When InSe (P63/mmc) is measured, the band gap is 1.34 eV (as the energy of the lowest free exciton, at 17 K, by optical absorption, on a single crystal). At the HSE06@PBE level, a nanosheet of beta-InSe (1 layer) shows a theoretical band gap of 2.32 eV.